Calculated properties

Sc₂Sb (scandium antimonide) in P4/nmm by optB86b-vdW => volume 22.8 Å³/atom [measured: volume 23.09 Å³/atom (293 K, diffraction)]
Cs₂ZnSiTe₄ in I-42m by PBEsol => hole mass (harmonic mean over directions) 0.484 m_e, shear modulus (Hill average) 9.24 GPa, Young's modulus (Hill average) 23.82 GPa, elastic constant C11 30.16 GPa, elastic constant C12 12.14 GPa
Mg2NiSi in P63/mmc by MACE-MPA-0 (machine-learned potential) => shear modulus (Hill average) 56.63 GPa, Young's modulus (Hill average) 138.7 GPa, elastic constant C11 186.5 GPa, elastic constant C12 80.18 GPa, elastic constant C13 34.91 GPa, elastic constant C33 117.2 GPa
LaZr2Ir2 in I4/mmm by vdW-DF2 => calculated band gap 0.00 eV
FrKBrCl in P2/m by HSE06 => energy of mixing from FrKCl2 and FrKBr2 in the R-3m structure 7.640 meV/atom
Nb₃HfCN₃ in I4mm by HSE06 => density of states within about 0.2 eV of the Fermi level 0.386 states/eV per atom
Ca₂SSe in P4/mmm, +0.75% biaxial strain parallel to (001) by r2SCAN => strain normal to the (001) plane -0.253 %
Cu₂InAlS₃Se in P1 by r2SCAN+D3(BJ)+SOC => formation energy -0.79 eV/atom
ZnSnSb2 in Cm by r2SCAN => volume 31.5 Å³/atom
TeSO₆ in R-3 by PBEsol => static dielectric constant 21.5
MgAl₂GeN₄ in I-42m, +1.5% biaxial strain parallel to (100) by r2SCAN => volume 11.2 Å³/atom
W2IrNi in P4/mmm by WC => density of states within about 0.2 eV of the Fermi level 0.592 states/eV per atom, mean Fermi velocity 4.525 10⁵ m/s